crystal  space group  system  theory  remark  workfunction [eV]  observed
elemental gallium-I(100) surface  -  4.5 Å thick film  GGA-PBEsol  -  4.4  Ga (Cmce): work function = 4.12 eV (photoelectric)
RuPdGe2(010) surface  #31  11.6 Å thick film  r2SCAN meta-GGA  -  4.8  -
ordered TiSi0.5Ge0.5(100) surface  #12  8.7 Å thick film  GGA-PBEsol  -  3.8  -
PdNiGe2(100) surface  #31  5.2 Å thick film  GGA-PBE  -  4.4  -
In2Bi(11-20) surface  #187  10.9 Å thick film  GGA-PBE  -  3.8  -
NiAs-type vanadium monophosphide(10-10) surface  #194  8.0 Å thick film  PW91  -  4.6  -
body-centered cubic elemental tantalum(110) surface  -  7.0 Å thick film  MS2  -  4.9  work function = 4.74 eV (single crystal, (110) face, value recommended in a review of measurements)
TiTaAl4(010) surface  #38  3.9 Å thick film  r2SCAN meta-GGA  -  4.2  -
TiReSi  -  (10-10) thin film, thickness ≈ 8 Å, indices referred to the ordered cell, Mo substituted for the outermost Re  GGA-PBEsol  -  4.5  -
AlSb (aluminium antimonide)  -  (110) facet, 6.5 Å thick film  GGA-PBE  -  4.9  work function = 4.86 eV (single crystal, (110) face, 300 K)
Fe2P-type dinickel phosphide(10-10) surface  -  15.1 Å thick film  r2SCAN meta-GGA  -  5.0  -
Nb2AlC MAX phase  P63/mmc  (11-20) surface, 4.7 Å film  GGA-PBE  -  3.7  -
NbW2  I4/mmm  (100) surface, 8.0 Å film  GGA-PBE  -  4.0  -
PtAuSn8(100) surface  #21  9.7 Å thick film  GGA-PBEsol  doubtful: the cells may differ in a second way, such as a distortion that only some of them made, so their differences needn't come from the stated change  4.3  -
delta-tungsten mononitride(11-20) surface  -  7.2 Å thick film  GGA-PBE  -  4.5  WN (phase not stated): work function = 5 eV
GeSb2Se2Te2  -  I substituting for Te (3-fold site) in a sheet, 1 in 8  GGA-PBEsol  doubtful  4.8  -